Simulation summary

Pb2SnZrO6 (space group P4/mmm)
functional: PBEsol
mean electron effective mass: 0.28 m_e

SrPbZrTiO6 (space group I-4)
functional: PBEsol
remark: doubtful
mean electron effective mass: 0.74 m_e

ordered Mg0.2Zn0.8S (space group R3m), +2% (0001) biaxial strain
functional: PBE
mean electron effective mass: 0.18 m_e

Ga2TiO5 (space group C2/c), +0.8% uniaxial deformation along [010]
functional: PBE
mean electron effective mass: 1.26 m_e

Cd3ZnTe2Se2 (space group Cmm2)
functional: PBEsol
mean electron effective mass: 0.04 m_e

ordered ZrGe0.5Si0.5O4 (space group Cmmm)
functional: PBE
mean electron effective mass: 0.43 m_e

La2ScAlO6 (space group I4/m), +2% (001) biaxial strain
functional: PBEsol
mean electron effective mass: 0.72 m_e

SnGe3Se3Te (space group Pm)
functional: LDA
mean electron effective mass: 0.34 m_e

Bi2S3 (space group Pnma)
functional: LDA
mean electron effective mass: 0.41 m_e
measured: electron mass 0.76 m_e (polycrystal, 3.4e+19 carriers per cm³, 295 K)

LaP3O8 (space group Cm)
functional: PBEsol
remark: doubtful
mean electron effective mass: 4.57 m_e

NaBiPb2O6 (space group P4mm)
functional: mBJ
mean electron effective mass: 0.32 m_e

ordered ZnS0.2Te0.8 (space group R3m), biaxially strained by +2.4% in the (0001) plane, cell otherwise fixed
functional: PBEsol
mean electron effective mass: 0.10 m_e